Sc2Rh5GaB2 (P4/mbm): theory against experiment

Lattice constant a
- calculated, r²SCAN: 9.255 Å
- lab: 9.253 Å (diffraction)

Volume
- calculated, r²SCAN: 13.11 Å³/atom
- calculated, GGA-PBE: 13.36 Å³/atom
- lab: 13.06 Å³/atom (diffraction)

Lattice constant c
- calculated, r²SCAN: 3.059 Å
- lab: 3.05 Å (diffraction)